Task: estimate the r2SCAN result for the Fe-Co-Pd compound FeCo2Pd2 [I4/mmm].
Answer: formation energy 0.0 eV per atom

Experiment gives Bi2O3 (P-421c) a volume of 16.91 Å³/atom (diffraction).
Q: What does r2SCAN give for bismuth oxide (Bi2O3) [R3]?
A: The volume is 32 Å³ per atom.